DFT results

crystal & space group & system & functional & remark & result & measured \\
\hline
ordered Si0.875Ge0.125 & P-43m, No. 215 & same cell size and shape as SnSi7 & SevenNet-l3i5 (machine-learned potential) & - & shear modulus (Hill average) 45.26 GPa; Young's modulus (Hill average) 110.3 GPa; elastic constant C11 115.1 GPa; elastic constant C12 40.65 GPa; elastic constant C44 51.57 GPa & - \\
ordered Sn0.1Si0.4Ge0.5 & Imm2, No. 44 & shear strain of +1.5% between the [001] and [100] directions & PBE & - & mean distance to the nearest neighbour 2.441 Å; shortest distance from Si to its first shell of neighbours 2.419 Å; longest distance from Si to its first shell of neighbours 2.462 Å & - \\
HfCl4 & P2/c, No. 13 & - & PBE+D3(BJ) & doubtful & hole mass (harmonic mean over directions) 1.698 m_e & - \\
Rh5FeSc2B2 & P4/mbm, No. 127 & - & PBE & - & volume 13 Å³ per atom & volume 13.13 Å³/atom (diffraction) \\
Sc2InBN4 & Cm, No. 8 & ε_biax = +0.75% in the (010) plane & PBEsol & - & longest distance from Sc to its first shell of neighbours 2.330 Å; strain normal to the (010) plane -0.905 % & - \\
AlB2As3 & P-3m1, No. 164 & P = 0.5 GPa & PBE+D3(BJ) & - & change in volume -0.790 % & - \\
SrPbAsBr & Pmm2 & - & PBE+D3(BJ) & - & lowest optical phonon at the zone centre (negative if imaginary) -30.22 cm⁻¹ & - \\
Hg2Cd2S3Te & P3m1, No. 156 & - & PBE & - & density 6.094 g/cm³; mean distance to the nearest neighbour 2.618 Å; lattice constant a 4.336 Å; lattice constant c 14.22 Å; mean distance from the Hg site to its 4 nearest neighbours 2.624 Å & - \\
Al11Nb2Ti3 & P4mm, No. 99 & - & PET-MAD-S 1.6 (machine-learned potential) & - & bulk modulus 108 GPa & - \\
SrCuSb & P63/mmc & +3% biaxial strain in the (0001) plane, other dimensions held & r2SCAN & - & calculated band gap 0.3 eV & - \\
TaNbC2 & Pmm2 & - & PBE & - & density 10.63 g/cm³; mean distance to the nearest neighbour 2.272 Å; lattice constant a 2.877 Å; lattice constant b 3.056 Å; lattice constant c 5.292 Å; mean distance from the C site to its 6 nearest neighbours 2.276 Å & - \\
GeTi2O6 & C222, No. 21 & - & PBE & - & volume 19 Å³ per atom & - \\
LuOs2Si2 & I4/mmm & -1.5% biaxial strain in the (100) plane & r2SCAN & - & volume 16 Å³ per atom & - \\
vacancy-ordered double perovskite Cs2TeCl6 & - & ε_biax = +2% in the (001) plane & r2SCAN & - & static dielectric constant 7 & - \\
Ge3Si3N8 & R3 & - & PBE+D3(BJ) & doubtful: it includes the strain energy of another functional's geometry & formation energy -0.6 eV per atom & - \\
NbTa2N3 & Cm, No. 8 & ε_biax = +2% in the (001) plane & PBEsol & - & volume 11 Å³ per atom & - \\
ordered PdGe0.5Si0.5 & P2_1, No. 4 & ε_biax = +3% in the (100) plane & PBEsol & - & density of states within about 0.2 eV of the Fermi level 0.290 states/eV per atom; mean in-plane stress, positive in tension 4.405 GPa & - \\
Cs5Sr2As3 & I4/mmm & - & MACE-MPA-0 (machine-learned potential) & - & shear modulus (Hill average) 11.01 GPa; Young's modulus (Hill average) 27.28 GPa; elastic constant C11 31.65 GPa; elastic constant C12 14.39 GPa; elastic constant C13 8.60 GPa; elastic constant C33 31.06 GPa & - \\
CrTa2C3 & P-3m1, No. 164 & - & PET-OMat-S (machine-learned potential) & - & bulk modulus 255 GPa & - \\
YScN2 & P3m1, No. 156 & - & PBEsol & without LO-TO splitting & highest zone-center phonon 547 cm⁻¹ & - \\
Mg2Mn2SeTe3 & P3m1 & - & SevenNet-l3i5 (machine-learned potential) & not the ground state; without LO-TO splitting & highest zone-center phonon 229 cm⁻¹ & - \\
AgCo & Cmmm, No. 65 & - & PET-OMat-S (machine-learned potential) & without LO-TO splitting & highest zone-center phonon 213 cm⁻¹ & - \\
Pb2NbRuO6 & P4/mmm & -2.25% biaxial strain in the (001) plane, other dimensions held & PBE & - & density of states within about 0.2 eV of the Fermi level 0.263 states/eV per atom; spin polarisation near the Fermi level -42.75 %; largest spin moment on one atom 0.812 μB; energy relative to the unstrained cell 19.94 meV/atom; mean in-plane stress, positive in tension -10.94 GPa & - \\
BiSbSe3 & - & sheet & HSE06@PBE & - & ionization energy 5.9 eV & - \\